Simulation summary

| formula | space group | system | functional | remark | magnetic moment [μ_B/atom] | experiment |
|---|---|---|---|---|---|---|
| Mn1 Ni2 Pd1 | P4/mmm, No. 123 | - | r²SCAN+rVV10 | - | 1.37 | - |
| Au1 V1 | P4/nmm, No. 129 | using the TiAu cell parameters | PBEsol+SOC | - | 0.32 | - |
| Cu4 V1 | C2/m, No. 12 | - | PBEsol+SOC | not the ground state | 0.00 | - |
| antiperovskite Er3InC | - | - | r2SCAN | not the ground state | 1.80 | - |
| corundum-type V2O3 | - | - | PBEsol+U | - | 0.80 | - |
| Mn1 Pt10 W1 | C2/m, No. 12 | - | HSEsol | not the ground state | 0.53 | - |
| As1 Mn2 P1 Se8 | P-1, No. 2 | - | HSE06 | - | 0.40 | - |
| S1 Sc1 Ti1 | P4/nmm, No. 129 | - | HSE06 | - | 0.27 | - |
| Co2 Ga1 Sc3 | P4/mmm, No. 123 | uniaxial [001] strain of -1.2% | optB86b-vdW | - | 0.12 | - |
| Al1 Mn1 Ni1 Pt1 | F-43m, No. 216 | - | MS0 | - | 1.26 | - |
| Cs2 F5 Ni1 | P4/mmm, No. 123 | uniaxial [001] strain of -1.2% | r2SCAN | - | 0.00 | - |
| Au1 Ni2 Pt3 | P4/mmm, No. 123 | - | LDA | - | 0.23 | - |
| Cr1 Se2 Ti1 | P-31m, No. 162 | - | HSE06 | doubtful | 0.63 | - |
| Ca2 Co3 Cu1 | R-3m, No. 166 | using the Ca2Co3Au cell parameters | WC | - | 0.61 | - |
| Cl3 Pu1 | P63/m, No. 176 | ε_biax = +4.5% in the (0001) plane | r2SCAN | - | 1.25 | - |
| In1 Nd1 O1 Se2 | P4/nmm, No. 129 | - | mTASK | - | 0.59 | - |
| GdSnS | P4/nmm | - | HSE06 | - | 2.34 | - |
| Al1 Mn1 | P4/mmm, No. 123 | - | PBEsol | - | 0.92 | - |
| Mn2 O6 Zr1 | P-31m, No. 162 | under 5 GPa | HSE06 | not the ground state | 0.67 | - |
| Al2 Fe1 Mn1 | P4/mmm, No. 123 | ε_biax = +1% in the (100) plane | r2SCAN | - | 1.31 | unstrained Al2 Fe1 Mn1 (alloy, Pm-3m): saturation moment per atom 0.44 μB (2 K, SQUID) |
| Br4 O4 Sc3 V1 | Fmm2, No. 42 | under 1.5 GPa | vdW-DF2 | - | 0.17 | - |
| Cu7 Ti1 | Fm-3m, No. 225 | using the TiIr7 cell parameters | r2SCAN | doubtful | 0.21 | - |
| MgVO2 | C2/m | +2% uniaxial strain along [100] | MGGAC | - | 0.00 | - |
| MnPd5 | P-62m | +6.75% shear strain between [1-100] and [11-20] | HISS | not the ground state | 0.96 | - |